Calculated properties

RhTi4Zn [P4/nmm, No. 129], 2/2 superlattice by PBEsol+SOC → D(E) averaged from about 0.4 eV below to about 0.4 eV above E_F 0.756 states/eV per atom
FeRuV2 [Pmmm, No. 47], 3/3 superlattice by DFT-PBEsol → volumetric mass density 8.700 g/cm^3, mean nearest-neighbor separation 2.460 Å, cell parameter a 2.926 Å, lattice constant b 4.132 Å, cell length c 12.26 Å, average distance from Ru to its 8 nearest neighbors 2.563 Å
GeNbO4 [Cmmm, No. 65], 1/1 superlattice by PBEsol+DMFT → theoretical bandgap energy 0.00 eV
AgAu6In [P-6m2, No. 187] by hybrid DFT (HSE06) (remark: doubtful: the k-mesh, or the interpolation on it, may be too coarse) → D(E) averaged from about 0.4 eV below to about 0.4 eV above E_F 0.207 states/eV per atom
LuY [P-6m2, No. 187], 1/1 superlattice by optB88-vdW (remark: doubtful: it includes the strain energy of another functional's geometry) → formation enthalpy 0.02 eV/atom
Hf4SnZn [P4/nmm, No. 129], 2/2 superlattice by DFT-PBEsol → Debye characteristic temperature from elastic data 233.0 K
CrCu3 [Pm-3m, No. 221] by rMS-RPBEl (remark: not the ground state; doubtful) → formation enthalpy 0.17 eV/atom
Cu3Au-type PbPd3 by DFT-PBEsol → volume 16.4 Å3/atom [lab value: volume 16.16 Å³/atom (diffraction)]